DFT results

## monoclinic sodium nickelate, (001) biaxial strain, ε∥ = +1.5%, ε⊥ = 0
DFT-PBEsol results
DOS near EF (about ±0.2 eV): 0.243 states/eV per atom
average Fermi velocity: 1.349 10⁵ m/s
spin polarization near EF: 83.97 %
highest spin magnetic moment among all atomic sites: 0.703 μB
strain energy: 4.150 meV atom⁻¹
⟨σ∥⟩ (tension positive): 4.771 GPa
experiment: unstrained NaNiO2 (monoclinic Jahn-Teller distorted layered structure, C2/m): ordered moment = 1 μB (powder, for Ni, neutron diffraction)

## ScPdSn (space group P-62m), uniaxial strain ε = -2% along [0001]
DFT-r2SCAN results
DOS near EF (about ±0.2 eV): 0.331 states/eV per atom
strain energy: 1.975 meV atom⁻¹
uniaxial stress (tension positive): -1.536 GPa

## Cu2CrGeSe4 (space group I-42m), (001) biaxial strain, ε∥ = +3%, ε⊥ = 0
DFT-r2SCAN results
magnetic moment: 0.50 μB per atom

## GaAlPAs (space group Pmm2), +0.75% biaxial strain in the (100) plane
DFT-HSE06 results
theoretical minimum direct band gap: 2.163 eV

## CrPtPdNi (space group P2/m), +1.6% biaxial strain in the (010) plane
DFT-PBEsol results
magnetic moment: 0.00 μB per atom

## Ca2IrAlO6 (space group C2/m), on the lattice of Ca2IrGaO6
DFT-PBEsol results
remark: doubtful
reflectance R at λ = 589 nm: 15.82 %
refractive index n (λ = 589 nm): 1.895
absorption index k at 589 nm: 0.789
refractive index n (λ = 193 nm): 2.294
absorption index k at 193 nm: 0.707

## C2H4N2S2 (space group P21/c)
rVV10 results
remark: doubtful
directionally averaged hole effective mass (harmonic mean): 1.605 mₑ

## SbPbF7 (space group P-1), at 4 GPa
rVV10 results
me*: 1.23 mₑ

## Pd3Se2 (space group R32)
optB86b-vdW results
DOS near EF (about ±0.2 eV): 0.386 states/eV per atom

## Y4BiSb3 (space group Cmmm), at 2 GPa
DFT-PBEsol results
DOS near EF (about ±0.2 eV): 0.151 states/eV per atom

## AgAuGeO2 (space group C2/c)
DFT-r2SCAN results
remark: doubtful
me*: 0.36 mₑ

## Co2NiIr2Al5 (space group P-1), ordered variant in P-1
DFT-r2SCAN results
remark: doubtful: a missing or small moment may come from starting with too little spin, or none
formation energy per atom: -0.75 eV per atom

## pyrochlore bismuth iridate, uniaxial strain ε = +1.6% along [111]
SCAN results
DOS near EF (about ±0.4 eV): 0.334 states/eV per atom

## Ba2CdS3 (space group P-3m1)
DFT-HSE06 results
cell volume per atom: 28.0 A^3/atom
experiment: Ba2CdS3 (Pnma): volume = 27.77 Å³/atom (diffraction)

## BeZnSe2 (space group Pmc21)
DFT-HSE06 results
cell volume per atom: 19.9 A^3/atom

## Sc2AsSbO8 (space group Cmmm)
DFT-HSE06 results
theoretical band gap Eg: 3.00 eV

## C4H7I2NTe2 (space group Cc)
WC results
remark: doubtful: it includes the strain energy of another functional's geometry
formation energy per atom: -0.06 eV per atom

## Rb2Cu2STe (space group Amm2)
EV93 results
theoretical minimum direct band gap: 1.742 eV

## La2Zn3In5 (space group C2)
DFT-PBEsol results
formation energy per atom: -0.35 eV per atom

## HfSn2Te6 (space group C2/m), uniaxial strain ε = -1.5% along [001]
MS-B86bl results
remark: doubtful
DOS near EF (about ±0.2 eV): 0.486 states/eV per atom

## AlGeP (space group P3m1)
B1WC results
onset of the high-absorption region (α ≥ 10/μm): 2.900 eV
reflectance R at λ = 589 nm: 29.57 %
refractive index n (λ = 589 nm): 3.368
absorption index k at 589 nm: 0.223
refractive index n (λ = 193 nm): 1.769
absorption index k at 193 nm: 3.071

## In2CuMnS4 (space group Fmm2)
DFT-PBEsol results
magnetic moment: 0.52 μB per atom

## ordered Cs1.5Li1.5As (space group R-3m)
SCAN results
theoretical band gap Eg: 1.48 eV

## Mn7Pd9 (space group I4/mmm), at 3 GPa
DFT-r2SCAN results
remark: not the ground state
DOS near EF (about ±0.4 eV): 0.314 states/eV per atom
spin polarization near EF: -20.14 %
highest spin magnetic moment among all atomic sites: 4.168 μB